Simulation summary

Q: What does DFT-PBEsol give for Pb₄CrS₂Te₃ in I4mm, no. 107?
A: The calculated bandgap is 0.00 eV.

Task: estimate the HSE06+D3 result for fcc argon in Fm3̄m, no. 225.
Answer: calculated bandgap 10.20 eV
As measured, it has a band gap of 14.2 eV (exciton series limit in absorption and reflection).

Task: estimate the HSE06+D3(BJ) result for C₁₀H₈P₃O₆V in C2, no. 5.
Answer: calculated bandgap 1.16 eV

Task: estimate the DFT-HSE06 result for CuPdPtNi in F4̄3m, no. 216.
Answer: calculated bandgap 0.00 eV

Q: What does DFT (LDA) give for Zn₅Ag in P6̄2m, no. 189?
A: The calculated bandgap is 0.00 eV.

Task: estimate the HSE12s result for CoGe in P63/mmc (started as P63/mmc).
Answer: calculated bandgap 0.00 eV
When CoGe (P213) is measured, the band gap is 0 eV (metallic, no gap).

Task: estimate the GW (G0W0@PBE) result for A-type lanthanum oxide.
Answer: calculated bandgap 5.66 eV
Measurements on it find a band gap of 5.5 eV (optical edge).

Q: What does DFT-HSE06 give for Ti₈Si₂C₃N in Cm, no. 8?
A: The calculated bandgap is 0.00 eV.